Simulation summary

1. C₄H₅NO₃ in P2₁2₁2₁: evGW0@r2SCAN calculated bandgap 8.02 eV
2. Pb2Cu2Cr2TeS5 in Pm: PBEsol (remark: without LO-TO splitting) maximum zone-center phonon frequency (no LO-TO splitting) 299 1/cm
3. SnMgH₆ in R3̄: PBEsol (remark: without LO-TO splitting) maximum zone-center phonon frequency (no LO-TO splitting) 1714 1/cm
4. Hf₅S₂Se₄Te₄ in P3m1: r2SCAN+D3(BJ) ρ_calc 7.424 g/cm3, avg. NN distance rNN 2.700 Å, cell parameter a 3.793 Å, cell length c 32.00 Å, average distance from the Hf site to its 6 nearest neighbors 2.723 Å
5. ordered Ga₀.₂Al₀.₈Sb in I4̄m2: mTASK electron effective mass 0.21 m_0
6. ordered Bi₂Se₀.₅Te₂.₅ in Imm2: PBEsol ρ_calc 8.177 g/cm3, avg. NN distance rNN 3.080 Å, cell parameter a 4.215 Å, lattice parameter b 6.295 Å, cell length c 23.77 Å, average distance from the Bi site to its 6 nearest neighbors 3.151 Å
7. RhSc₂Lu₄O₁₂ in P1: r2SCAN+rVV10 electron effective mass 1.20 m_0
8. CuPd₂Sc₃ in P3̄m1, lattice fixed to that of Sc₃Au₂Cu: r²SCAN elastic stiffness coefficient c33 131.4 GPa, elastic stiffness coefficient c44 31.84 GPa, νH 0.331, polycrystalline longitudinal elastic wave velocity vl 4.621 km/s, speed of sound (shear waves, polycrystal) 2.323 km/s, θD from the mean sound velocity 292.4 K
9. Ag7Sn in Fmmm: rMS-RPBEl DOS within ~0.2 eV of EF 0.246 states/eV per atom
10. Sr2GeO4 in Fddd, +0.8% uniaxial strain along [100]: r²SCAN (remark: doubtful) hole effective mass mh* harmonically averaged over directions 1.907 m_0
11. VRe₂S₄Se₂ in P3m1: rev-vdW-DF2 magnetization M 0.16 μ_B/atom
12. Ta₂Ca₃O₃Te₄ in P6₃: HSE06 mean atomic volume 23.2 Å³/atom
13. SnIrHfLi in F4̄3m: HSE06 lowest ω_opt(Γ) (< 0 if imaginary) 152.3 1/cm
14. rock-salt CaO in Fm-3m: r²SCAN calculated Eg^dir 4.574 eV [observed: smallest direct gap 7.08 eV (assigned to Γ though others put the least direct gap at X, at an unstated temperature)]
15. PtCu in Pmma: PBEsol cell parameter a 4.336 Å, lattice parameter b 2.759 Å, cell length c 4.431 Å, ρ_calc 16.20 g/cm3, avg. NN distance rNN 2.589 Å [observed: PtCu (hongshiite, R-3m): density 15.63 g/cm³]
16. Ac₂SeTeBr₂ in P3̄m1: TASK calculated bandgap 1.87 eV
17. ordered Hg₀.₂₅Zn₀.₇₅S in Amm2, Ima2 atomic arrangement: PET-OMAD-S (machine-learned potential) formation energy from the elements -0.65 eV atom⁻¹
18. Li₄HF₃ in Pm3̄m: GW (G0W0 from r2SCAN) calculated bandgap 11.21 eV
19. Sn₂TiHfSe₂Te₆ in P1: HISS calculated bandgap 0.00 eV
20. PdPtMn₂ in Pmmm: PBEsol (remark: not the ground state; without LO-TO splitting) maximum zone-center phonon frequency (no LO-TO splitting) 268 1/cm
21. Al₂Ga₂PSb₃ in C2: MACE-MPA-0 (machine-learned potential) Hill-averaged shear modulus GH 29.21 GPa, E_VRH 74.60 GPa, νH 0.277, empirically estimated Vickers hardness 4.411 GPa, polycrystalline longitudinal elastic wave velocity vl 4.580 km/s, speed of sound (shear waves, polycrystal) 2.543 km/s
22. PtSrAs₂ in Cmcm: PBEsol formation energy from the elements -0.84 eV atom⁻¹
23. C₅H₅NO in P4₁2₁2, P = 2 GPa: MS1 hole effective mass mh* harmonically averaged over directions 3.402 m_0
24. ScYCO in R3̄m: SevenNet-0 (machine-learned potential) (remark: without LO-TO splitting) maximum zone-center phonon frequency (no LO-TO splitting) 524 1/cm